First-principles data

Within r2SCAN meta-GGA, Al2 N4 Nb1 O2 Ta1 (#1) (-2% isotropic strain within the (001) plane) is found to have a calculated smallest direct gap of 3.323 eV.
HfZrSe$_4$ (hafnium zirconium selenide) (#115) was studied in GW (G₀W₀@PBE), where its calculated smallest direct gap equals 0.787 eV.
Ge1 O4 Si1 (#5) was studied in HSE06@PBE, where its calculated smallest direct gap equals 6.101 eV.
Within HSEsol, a sheet of SnS$_2$ (tin sulfide) (+1% in-plane biaxial strain) is found to have a calculated smallest direct gap of 2.652 eV.
CuPt-ordered GaAlAs$_2$ (#160) (+1% isotropic strain within the (0001) plane) was studied in r2SCAN meta-GGA, where its calculated smallest direct gap equals 0.939 eV.
Within HSE06@PBE, YTaO$_4$ (yttrium tantalum oxide) (#4) (+1% isotropic strain within the (010) plane) is found to have a calculated smallest direct gap of 5.285 eV. When unstrained YTaO4 (C2/c) is measured, the band gap is 5.0 eV (transmittance).
Within HSE06@PBE, HfWO5 (I4mm) (at 9 GPa) is found to have a calculated smallest direct gap of 3.459 eV.
CuCl (copper chloride) (#225) was studied in r2SCAN meta-GGA, where its calculated smallest direct gap equals 2.639 eV. Experimentally, CuCl (F-43m) has a band gap of 3.4 eV.
CdSnO$_3$ (cadmium tin oxide) (#155) (+3% isotropic strain within the (11$\bar{2}$0) plane) was studied in r2SCAN meta-GGA, where its calculated smallest direct gap equals 0.788 eV. As measured, unstrained CdSnO3 (Pnma) has an optical gap of 3.0 eV (at an unstated temperature).
WMo2S4Se2 (Cm) was studied in DFT-LDA, where its calculated smallest direct gap equals 1.324 eV.
alpha-KHF$_2$ (ε_[110] = -1.5%, uniaxial) was studied in HSE06+D3(BJ), where its calculated smallest direct gap equals 9.350 eV.
wurtzite GaSb (P63mc) was studied in r2SCAN meta-GGA, where its calculated smallest direct gap equals 0.379 eV. Experiment gives GaSb (P63mc) a band gap of 0.84 eV (nanostructure, monochromated valence EELS onset).